DFT results

| formula | space group | system | experiment | functional | remark | result |
|---|---|---|---|---|---|---|
| Mg6SeTe5 | P3m1 | - | - | MACE-MPA-0 (machine-learned potential) | without LO-TO splitting | highest zone-center phonon frequency 275 cm-1 |
| WVO4 | Pc | - | - | DFT (PBEsol) | - | formation energy -2.26 eV/atom |
| NaReO4 (sodium perrhenate) | I4_1/a | - | - | r2SCAN meta-GGA | - | theoretical smallest direct gap 4.069 eV |
| ScIn2AlO6 | R3 | R3 ordered phase, 58% dissimilar pairs | - | DFT (PBEsol) | - | volume 11.3 Å³/atom |
| CdI2-type platinum diselenide | - | ε_biax = +2.4% in the (0001) plane | - | optB88-vdW | doubtful: it relaxed to a cell whose proportions differ from the given one's by over 8% | density of states within about 0.2 eV of the Fermi level 0.219 states/eV per atom; energy relative to the unstrained cell 12.35 meV/atom; mean in-plane stress, positive in tension 3.613 GPa |
| Tl3AsSe3 (thallium arsenic selenide) | R3m | - | band gap = 1.3 eV | HSE06 hybrid DFT | - | theoretical band gap 1.30 eV |
| ZnSnCl6 | - | sheet | - | HSE06@PBE | - | ionization energy 8.95 eV |
| Ir2P | Fm-3m | - | volume = 14.19 Å³/atom (diffraction) | DFT (PBE) | - | volume 14.6 Å³/atom |
| BaSrHf2O6 | P4/mmm | P4/mmm ordered phase, 33% dissimilar pairs | - | r2SCAN meta-GGA | - | volume 14.1 Å³/atom |
| fcc nickel | - | - | C12 = 150 GPa (fcc, single crystal, 300 K), C44 = 124.7 GPa (cubic, single crystal, 298 K), ordered moment = 0.62 μB (for Ni, neutron scattering), Poisson's ratio = 0.31 (293 K), longitudinal speed of sound = 5480 m/s, transverse speed of sound = 2929 m/s (293 K, unmagnetised, soft) | DFT (PBEsol) | - | elastic constant C12 184.3 GPa; elastic constant C44 148.7 GPa; largest spin moment on one atom 0.604 μB; Poisson's ratio (Hill average) 0.296; longitudinal speed of sound in a polycrystal 6.294 km/s; transverse speed of sound in a polycrystal 3.386 km/s |
| In2GaAlSb4 | Pm | ε_biax = -0.8% in the (100) plane | - | DFT (PBEsol) | - | energy relative to the unstrained cell 0.915 meV/atom; mean in-plane stress, positive in tension -0.569 GPa |
| In2SeS | P-6m2 | ε_biax = -0.75% in the (0001) plane | - | PBEsol+D3(BJ) | doubtful: it includes the strain energy of another functional's geometry | energy relative to the unstrained cell -3.501 meV/atom |
| w-aluminum nitride | - | ε_biax = +1.6% in the (11-20) plane | AlN (F-43m): highest zone-centre phonon = 646 cm⁻¹ (film, infrared spectroscopic ellipsometry) | PBE+D3 | without LO-TO splitting | highest zone-center phonon frequency 703 cm-1 |
| KLaHf2O6 | I-42m | uniaxial strain ε = +1.5% along [001] | - | MACE-MPA-0+D3(BJ) (machine-learned potential) | without LO-TO splitting | highest zone-center phonon frequency 757 cm-1 |
| Ga2TeSe | - | sheet | - | PET-MAD-S 1.6 (machine-learned potential) | without LO-TO splitting | highest zone-center phonon frequency 292 cm-1 |
| IrNi2Au | Pmmm | - | - | DFT (PBE) | - | volume 13.6 Å³/atom |
| CdI2-type hafnium diselenide | - | ε_biax = +0.5% in the (0001) plane | - | r2SCAN+rVV10 | without LO-TO splitting | highest zone-center phonon frequency 219 cm-1 |
| FeCoGa2 | Pmc21 | - | - | r2SCAN meta-GGA | - | density of states within about 0.2 eV of the Fermi level 0.544 states/eV per atom; spin polarisation near the Fermi level -42.53 %; largest spin moment on one atom 2.651 μB |
| W3MoSe8 | Imm2 | - | - | PBE+D3(BJ) | - | volume 19.8 Å³/atom |
| Sc2InGaN4 | P4/mmm | - | - | DFT (PBEsol) | - | formation energy -0.97 eV/atom |
| TiReS3Te | P3m1 | - | - | DFT (PBE) | - | density of states within about 0.2 eV of the Fermi level 0.822 states/eV per atom |
| Zn3S2Se | Cm | - | - | DFT (PBEsol) | - | volume 20.3 Å³/atom |
| TiSiC2 | P6_3mc | keeping the ZrSiC2 lattice | - | TPSS | - | theoretical smallest direct gap 1.060 eV |
| CsGeClI2 | Pmmm | - | - | DFT (PBEsol) | - | hole mass (harmonic mean over directions) 0.335 m_e; shear modulus (Hill average) 11.54 GPa; Young's modulus (Hill average) 29.44 GPa; Poisson's ratio (Hill average) 0.276; longitudinal speed of sound in a polycrystal 2.864 km/s |
| ScVMo2 | P2/m | - | - | DFT (PBEsol) | - | lowest optical phonon at the zone centre (negative if imaginary) 125.5 cm⁻¹ |
| W5Mo2 | Fmmm | +3% biaxial strain in the (001) plane | - | EAM (force field) | - | volume 16.4 Å³/atom |
| Cr3RuCN3 | P3m1 | - | - | DFT (PBE) | doubtful: it includes the strain energy of another functional's geometry | formation energy -0.14 eV/atom |
| alpha-cristobalite SiO2 | P41212 | -1.5% uniaxial strain along [001] | unstrained SiO2 (P41212): volume = 14.11 Å³/atom (10 K, diffraction) | non-SCC DFTB (tight binding) | - | volume 13.3 Å³/atom |
| WO3 | Pm-3m | - | - | rev-vdW-DF2 | - | lowest optical phonon at the zone centre (negative if imaginary) -264.6 cm⁻¹ |
| HgZn3S4 | Pm | 4.5 GPa | - | DFT (PBEsol) | - | theoretical smallest direct gap 1.230 eV |
| SnSi4Ge5 | I-4 | uniaxial strain ∥ [001]: +1%, transverse dimensions constant | - | HSE06@PBE | - | theoretical smallest direct gap 1.696 eV |
| TaWCo6 | P-6m2 | -0.75% biaxial strain in the (0001) plane | - | DFT (PBE) | - | density of states within about 0.2 eV of the Fermi level 0.901 states/eV per atom |